Computed values

r²SCAN+D4 gives Cl5O2S2 (space group R3) (without spin polarization) a formation energy of -0.49 eV per atom. DFT (r2SCAN) predicts that Ga2Ru3Y (space group P6/mmm) has a formation energy of -0.36 eV per atom. DFT (PBE) gives Cs2ZrTe3 (space group Cmcm) a net magnetic moment of 0.00 μB per atom. HSE06, on the structure from HSEsol predicts that chalcopyrite silver gallium disulfide (space group I-42d) has an electronic permittivity in HSE06 of 5.79. In the lab, AgGaS2 (I-42d) shows an electronic permittivity of 5.7 (optical reflectivity). hybrid DFT (HSE06) gives Hf2O9Ta2 (space group P1) a calculated band gap of 4.78 eV. DFT (r2SCAN) predicts that NaSbSe2 (space group C2/c) has a net magnetic moment of 0.00 μB per atom. DFT (PBE) gives C2K2NiO6 (space group C2/m) a formation energy of -1.53 eV per atom. DFT (r2SCAN) predicts that Re5V4W3 (space group P4/mmm) has a volume of 14.4 Å³ per atom. r²SCAN+D4 gives Al2Br8Hg5 (space group P-1) a density of 6.05 g/cm³. DFT (PBE) predicts that Os5VZr4 (space group P4/m) has a volume of 16.9 Å³ per atom. DFT (r2SCAN) predicts that AgF3Na (space group Cc) has a calculated least direct gap of 0.60 eV. DFT (PBEsol) gives Ga2Ir3Sr (space group P6/mmm) a volume of 17.5 Å³ per atom. DFT (PBE) gives B2Co3Hf (space group Cmmm) (without spin polarization) a bulk modulus of 252 GPa. DFT (r2SCAN) predicts that Nd2O2Sn (space group I4/mmm) has a density of 6.44 g/cm³ and a states at Fermi level of 0.335 per eV per atom. DFT (r2SCAN) gives goethite (iron(III) oxyhydroxide) a bulk modulus of 118 GPa. In the lab, it shows a bulk modulus of 111 GPa (compression to 24.5 GPa at room temperature). DFT (r2SCAN) predicts that H4PtSr2 (space group I4/mmm) has a volume of 14.7 Å³ per atom. r²SCAN+rVV10 predicts that RbSb2O5F (space group I-4m2) has a volume of 15.2 Å³ per atom. r²SCANh predicts that Li2ZnO2 (space group P2/m) has a calculated band gap of 3.90 eV. DFT (r2SCAN) gives the CoSiW4 (211) surface (space group I422) a surface energy of 3.08 J/m². DFT (r2SCAN) predicts that HInRb (space group R-3m) has a net magnetic moment of 0.00 μB per atom. DFT (r2SCAN) gives F6MnU (space group R-3) a density of 4.60 g/cm³ and a cohesive energy of 5.30 eV/atom. DFT (r2SCAN) predicts that Li2Pd (space group P6_3/mmc) has a formation energy of -0.28 eV per atom. DFT (PBE) predicts that FeSi (space group Pm-3m) has a shear modulus of 110.5 GPa and a Young's modulus of 287 GPa. In the lab, FeSi (P213) shows a shear modulus of 116.5 GPa (ultrasonic interferometry with synchrotron X-rays) and a Young's modulus of 310 GPa. hybrid DFT (HSE06) gives stannite-type CZSiS a calculated band gap of 2.53 eV. In experiments on Cu2ZnSiS4 (orthorhombic, wurtzite-derived, Pmn21), the band gap is 2.94 eV.